manganese nickel chloride MnNiCl4 [Cmmm] / revPBE / largest local spin magnetic moment μ_spin: 4.200 Bohr magnetons
cesium aluminum vanadium oxide Cs2Al2V2O9 [P-1] / r²SCAN / largest local spin magnetic moment μ_spin: 0.000 Bohr magnetons
CrBr3 [R-3], -1.5% biaxial strain in the (0001) plane / PBE0 / largest local spin magnetic moment μ_spin: 3.093 Bohr magnetons; vs experiment: unstrained CrBr3 (rhombohedral BiI3 type, R-3): ordered moment = 2.83 μB (for Cr, polarized neutron diffraction)
barium cobalt phosphide Ba2Co3P4 [Ibam] / PBE / largest local spin magnetic moment μ_spin: 0.000 Bohr magnetons
barium nickel fluoride (BaNiF4) [Cmc21], +1.5% uniaxial strain along [100], other dimensions held / LAK / largest local spin magnetic moment μ_spin: 1.785 Bohr magnetons; vs experiment: unstrained BaNiF4 (Cmc21): ordered moment = 1.96 μB (for Ni, 4.2 K, powder neutron diffraction)
yttrium iron carbide Y8Fe5C12 [C2/m] / PBE / largest local spin magnetic moment μ_spin: 1.610 Bohr magnetons
lead iron tantalate (Pb2FeTaO6) [P4/mmm], on the lattice of Ba2FeTaO6 / PBE / largest local spin magnetic moment μ_spin: 3.629 Bohr magnetons; vs experiment: unstrained Pb2FeTaO6 (alloy, R3m): ordered moment = 3.08 μB (for Fe, 10 K, neutron powder diffraction)
rutile manganese(II) fluoride [P42/mnm] / PBE / largest local spin magnetic moment μ_spin: 4.377 Bohr magnetons / G_Hill: 27.69 GPa / VRH-averaged elastic modulus E: 74.98 GPa / Poisson's ratio (Hill): 0.354 / longitudinal wave speed cL in a polycrystal: 5.669 km/s; vs experiment: ordered moment = 5.12 μB (for Mn, neutron powder diffraction), shear modulus = 30.84 GPa (rutile, 298 K, Hill average from single-crystal elastic constants, resonance), Poisson's ratio = 0.346 (rutile, 298 K, Hill average from single-crystal elastic constants, ultrasonic pulse), longitudinal speed of sound = 5.738 km/s (rutile, 298 K, isotropic Hill average from single-crystal elastic constants, resonance)
lanthanum nickel zinc silicide La2Ni3Zn3Si3 [P-62m] / PBE / largest local spin magnetic moment μ_spin: 0.000 Bohr magnetons
sodium lithium iron oxide NaLiFe2O4 [Imma] / r²SCAN / largest local spin magnetic moment μ_spin: 4.090 Bohr magnetons
cesium iron gallium sulfide Cs2FeGaS4 [C2], +3% biaxial strain in the (001) plane, other dimensions held / LDA / largest local spin magnetic moment μ_spin: 3.326 Bohr magnetons / total energy per atom referenced to zero strain: 5.806 meV atom⁻¹ / average of the two in-plane principal stresses (tension taken as positive): 1.133 GPa
thortveitite-type manganese pyrophosphate [C2/m], +0.5% biaxial strain in the (100) plane / AM05 / largest local spin magnetic moment μ_spin: 4.593 Bohr magnetons / total energy per atom referenced to zero strain: 0.347 meV atom⁻¹ / average of the two in-plane principal stresses (tension taken as positive): 0.977 GPa
Ag-Co-Sn compound Ag3Co3Sn2 [R3m] / PBE / largest local spin magnetic moment μ_spin: 1.280 Bohr magnetons
NbMoO5 [Amm2], -2.25% biaxial strain in the (001) plane, other dimensions held / PBEsol (remark: doubtful) / largest local spin magnetic moment μ_spin: 0.192 Bohr magnetons
cesium copper manganese fluoride Cs4CuMnF8 [I4/mcm] / PBE+U / largest local spin magnetic moment μ_spin: 4.680 Bohr magnetons
ordered Ru2Ge0.5Si0.5 [P-6m2], at 2 GPa / PBEsol (remark: doubtful) / largest local spin magnetic moment μ_spin: 0.379 Bohr magnetons
BiFeO3 [R3m], at 2.5 GPa / PBE (remark: doubtful) / largest local spin magnetic moment μ_spin: 2.419 Bohr magnetons; vs experiment: BiFeO3 (perovskite, R3c) at ambient pressure: ordered moment = 3.7 μB (for Fe, neutron diffraction)
Pb2BiVO6 [P4/mmm] / HSE06 (remark: not the ground state) / largest local spin magnetic moment μ_spin: 0.770 Bohr magnetons
Gd2WBC [P42/mnm] / PBE+U / largest local spin magnetic moment μ_spin: 6.930 Bohr magnetons
tin rhenium oxide SnReO5 [Amm2] / PBEsol / largest local spin magnetic moment μ_spin: 0.324 Bohr magnetons
CrCl3 [R-3], on the lattice of CrBr3 / LDA / largest local spin magnetic moment μ_spin: 3.226 Bohr magnetons; vs experiment: unstrained CrCl3 (hexagonal): ordered moment = 2.7 μB (for Cr, neutron diffraction)
InVP2Cl2 [Pm], +1% biaxial strain in the (100) plane / rev-vdW-DF2 / largest local spin magnetic moment μ_spin: 1.761 Bohr magnetons / total energy per atom referenced to zero strain: 0.581 meV atom⁻¹ / average of the two in-plane principal stresses (tension taken as positive): 0.500 GPa
Co3O4 [Fd-3m] / AM05 / largest local spin magnetic moment μ_spin: 2.118 Bohr magnetons; vs experiment: ordered moment = 3.26 μB (for Co²⁺ on the tetrahedral site, at 4.2 K, by neutron diffraction)
GeCrTe3, nanosheet, +3.2% biaxial strain in its plane / PBEsol / largest local spin magnetic moment μ_spin: 3.032 Bohr magnetons / total energy per atom referenced to zero strain: 17.99 meV atom⁻¹ / mean in-plane 2D stress (positive = tensile): 2.155 N/m